Simulation summary

According to BLYP, TiGeSi (C2/c) (+0.8% biaxial strain in the (001) plane) has a volume of 16.5 Å³/atom. According to HSE06@PBE, trigonal As2Ge2Te5 (P-3m1, #164) (-1.6% biaxial strain in the (0001) plane) has a theoretical smallest direct gap of 0.577 eV. At the LDA+U level, orthorhombic CaO6PbTiZr (Amm2, #38) (remark: doubtful: it includes the strain energy of another functional's geometry) shows an energy relative to the Pm order of -14.35 meV/atom. At the MACE-MPA-0 (machine-learned potential) level, cubic AlCo2Fe (Fm-3m, #225) shows an energy relative to the Cmcm structure of -31.65 meV/atom. According to DFT (PBEsol), tetragonal Co6MnPt (P4/mmm, #123) (+0.75% biaxial strain in the (100) plane) has a volume of 11.1 Å³/atom. At the DFT (PBEsol) level, monoclinic ordered Al0.5Ga1.5O3 (Cm, #8) (+1% biaxial strain in the (010) plane) shows a mean electron mass of 0.27 m_e. At the DFT (PBEsol) level, a sheet of SnAsSe3 (+4.8% uniaxial strain in its plane, at right angles to a shortest lattice vector, other dimensions held) shows an electron affinity of 4.74 eV. According to DFT (PBEsol), monoclinic Ge2SSb2Te4 (Cm, #8) has an energy of formation of -0.06 eV/atom. According to DFT-LDA, tetragonal Ge4PbSi2Sn (I-4, #82) has an energy of formation of 0.09 eV/atom. Experimentally, ZrC (Fm-3m) at ambient pressure has a = 4.688 Å and a density of 6.7 g/cm³ (ceramic, bulk density). At the DFT (PBEsol) level, cubic zirconium carbide (at 5 GPa) shows a lattice constant a of 4.640 Å, a density of 6.863 g/cm³, a mean distance to the nearest neighbour of 2.320 Å, a shortest distance from C to its first shell of neighbours of 2.320 Å, a longest distance from C to its first shell of neighbours of 2.320 Å and a change in volume of -2.011 %. According to DFT (PBEsol), tetragonal Fe2MnNi7Pd2 (P4mm, #99) (-1% biaxial strain in the (001) plane) has a density of states within about 0.4 eV of the Fermi level of 0.806 states/eV per atom, a spin polarisation near the Fermi level of -41.00 %, a largest spin moment on one atom of 3.428 μB, an energy relative to the unstrained cell of 1.913 meV/atom and a mean in-plane stress, positive in tension of -2.712 GPa. According to DFT (PBEsol), rhombohedral sodium lanthanum oxide (R-3m, #166) has a theoretical band gap of 3.94 eV. As measured, unstrained Ag2Sc (MoSi2 type, I4/mmm) has a = 3.519, c = 8.992 Å. According to DFT (PBE), tetragonal Ag2Sc (I4/mmm, #139) (+0.5% uniaxial strain along [110]) has a lattice constant a of 3.575 Å, a lattice constant c of 8.959 Å, a density of 7.561 g/cm³, a mean distance to the nearest neighbour of 2.928 Å, a shortest distance from Ag to its first shell of neighbours of 2.928 Å and a longest distance from Ag to its first shell of neighbours of 2.991 Å. At the DFT (PBE) level, hexagonal Se6SiW6Zn (P-6, #174) (+0.75% uniaxial strain along [0001]) shows a volume of 19.6 Å³/atom. At the DFT (PBEsol) level, SnSiO4 (P2) shows a static permittivity of 7.4. According to SevenNet-0 (machine-learned potential), monoclinic Nb2Se3 (P21/m, #11) (-0.5% biaxial strain in the (001) plane) has an energy relative to the unstrained cell of 0.360 meV/atom and a mean in-plane stress, positive in tension of -0.573 GPa. According to PW91, hexagonal Cu3In2Li (P-6m2, #187) (remark: doubtful: it includes the strain energy of another functional's geometry) has an energy of formation of 0.05 eV/atom. According to DFT (PBE), RuAu4 (R-3m) (+1.5% biaxial strain in the (0001) plane, other dimensions held) has a mean distance to the nearest neighbour of 2.864 Å, a shortest distance from Au to its first shell of neighbours of 2.830 Å and a longest distance from Au to its first shell of neighbours of 3.015 Å. In the lab, KBr (Fm-3m) shows a melting point of 730 °C, or 1003 K (cubic, single crystal), a Poisson's ratio of 0.275 (rock salt, 300 K, Hill average of single-crystal constants, ultrasonic pulse), a longitudinal speed of sound of 3.08 km/s (at 298 K), a transverse speed of sound of 1.685 km/s (NaCl structure, polycrystal, derived from elastic constants and density, VRH average) and a Debye temperature of 174 K (calorimetric, limit T to 0 K). At the r2SCAN meta-GGA level, rock-salt potassium bromide (Fm-3m, #225) shows a melting point of 924.9 K, a Poisson's ratio (Hill average) of 0.272, a longitudinal speed of sound in a polycrystal of 3.176 km/s, a transverse speed of sound in a polycrystal of 1.778 km/s and an elastic Debye temperature of 178.3 K. According to HSE06@PBE, tetragonal CdO2Sn (P4mm, #99) (at 1.5 GPa) has a theoretical smallest direct gap of 1.568 eV. According to GW (G₀W₀@PBE), trigonal ordered Na0.5Li0.5S (P3m1, #156) (+1.5% biaxial strain in the (0001) plane, other dimensions held) has a theoretical smallest direct gap of 2.814 eV. According to rVV10, hexagonal PbS2Zn (P-6m2, #187) has a volume of 28.3 Å³/atom. At the DFT-LDA level, trigonal HfN3TaTi (P-3m1, #164) (-1.5% biaxial strain in the (0001) plane) (remark: doubtful) shows an energy relative to the unstrained cell of 7.600 meV/atom. According to PBE+D3(BJ), monoclinic PtS4Zr (P2/c, #13) (at 4 GPa) has a mean electron mass of 0.94 m_e. According to r2SCAN meta-GGA, monoclinic CoCr3Fe2O8 (Cm, #8) has a largest spin moment on one atom of 3.890 μB. According to PBE+U, orthorhombic F6KMnZn (Imma, #74) has an energy of formation of -2.81 eV/atom. At the GFN1-xTB (tight binding) level, tetragonal ordered Si0.5Ge0.5 (I-4m2, #119) (-0.8% biaxial strain in the (001) plane) (remark: doubtful: the gap is so narrow that the bands may be inverted) shows a mean electron mass of 0.32 m_e. At the DFT (PBEsol) level, TaCoAgZn (P4mm) (at 8 GPa) shows a density of states within about 0.2 eV of the Fermi level of 0.796 states/eV per atom. In experiments on FeAs (orthorhombic MnP-type, Pnma), the ordered moment is 0.5 μB (powder, for Fe, 12 K, neutron diffraction). According to DFT-LDA, hexagonal iron arsenide (P63/mmc, #194) (remark: not the ground state) has a density of states within about 0.2 eV of the Fermi level of 1.038 states/eV per atom, a mean Fermi velocity of 2.706 10⁵ m/s, a largest spin moment on one atom of 0.000 μB and a spin polarisation near the Fermi level of -34.74 %. According to TPSS, TiNiGe (P4/nmm) (remark: doubtful: it includes the strain energy of another functional's geometry) has an energy of formation of -0.67 eV/atom. According to DFT (PBEsol), Cu6PbGa (Pmm2) has a volume of 13.5 Å³/atom. Experiment gives LiOH (P4/nmm) a volume of 9.08 Å³/atom (diffraction). At the PBE+D3(BJ) level, orthorhombic lithium hydroxide (Cmcm, #63) shows a volume of 7.4 Å³/atom.